DFT results

[r2SCAN meta-GGA] RbSbV2O6 in I-42m: net magnetic moment = 0.20 μB per atom
[DFT-LDA] plutonium antimonide in Fm-3m, +0.75% biaxial strain in the (001) plane: net magnetic moment = 2.50 μB per atom [lab value: unstrained PuSb (Fm-3m): saturation moment per atom = 0.34 μB (single crystal, 5 K, SQUID magnetization)]
[vdW-DF-cx] copper(I) ferrite in C2/m: net magnetic moment = 0.00 μB per atom [lab value: CuFeO2 (delafossite, rhombohedral, R-3m): saturation moment per atom = 1.25 μB (powder, in a saturating field, 8 K, pulsed-field magnetization)]
[WC] Mn2FePd6 in Fmmm, +3% shear strain between [100] and [010] (remark: not the ground state): net magnetic moment = 1.37 μB per atom
[PBEsol+SOC] vanadium tin selenide (VSn2Se6) in C2/m: net magnetic moment = 0.13 μB per atom
[HSE06 hybrid DFT] intermetallic Ta2WFe in P4/mmm, spins alternating (001) planes: net magnetic moment = 0.00 μB per atom
[HISS] intermetallic MnPd2Al4 in R-3m: net magnetic moment = 0.55 μB per atom
[r2SCAN meta-GGA] cobalt boride (Co3B2) in Imma, on the lattice of Ir3B2: net magnetic moment = 0.64 μB per atom
[r2SCAN meta-GGA] cobalt nickel arsenide (Co2Ni9As) in P4/mmm, -1.6% biaxial strain in the (001) plane: net magnetic moment = 0.75 μB per atom
[DFT-LDA] Ti2SiCrC4 in P3m1, on the lattice of Ti2SiMoC4: net magnetic moment = 0.22 μB per atom
[DFT-LDA] intermetallic HfPdNiAl in F-43m, on the lattice of HfPdAuAl: net magnetic moment = 0.00 μB per atom
[DFT (PBEsol)] intermetallic PtCo2 in Fd-3m, spins up-up-down-down: net magnetic moment = 0.00 μB per atom
[AM05] intermetallic Au3Ni4 in C2/m, spins alternating (010) planes: net magnetic moment = 0.00 μB per atom
[mBJ] strontium nickel tungstate in I4/m, +1% uniaxial strain along [001]: net magnetic moment = 0.20 μB per atom
[HSE06 hybrid DFT] CuSeO3 in P21/m: net magnetic moment = 0.20 μB per atom [lab value: CuSeO3 (Pnma): saturation moment per atom = 0.14 μB (powder, magnetometry)]
[LDA+SOC] D019 Fe3Ge in P63/mmc, -1.2% biaxial strain in the (0001) plane: net magnetic moment = 1.33 μB per atom [lab value: unstrained Fe3Ge (hexagonal DO19, P63/mmc): saturation moment per atom = 1.637 μB (5 K, VSM magnetometry)]
[PBEsol+SOC] Ta2VO6 in P42/mnm (remark: not the ground state): net magnetic moment = 0.33 μB per atom
[DFT-LDA] manganese osmium silicide (MnOsSi2) in P21: net magnetic moment = 0.14 μB per atom
[DFT (PBEsol)] RbPrS2 in R-3m: net magnetic moment = 0.50 μB per atom
[r2SCAN meta-GGA] strontium cobalt gallium oxide (SrCoGaO6) in P312 (remark: doubtful: two programs disagree under PBEsol): net magnetic moment = 0.44 μB per atom
[PBEsol+SOC] CmPd3 in Pm-3m: net magnetic moment = 0.00 μB per atom
[DFT (PBEsol)] Mg2FePN4 in Fmm2: net magnetic moment = 0.00 μB per atom
[WC] vanadium nickel silicide (V6NiSi) in Pm-3 (remark: doubtful: the smearing may have much effect on the result): net magnetic moment = 0.00 μB per atom
[HSE03] intermetallic Fe2Co2Ga in R-3m: net magnetic moment = 1.82 μB per atom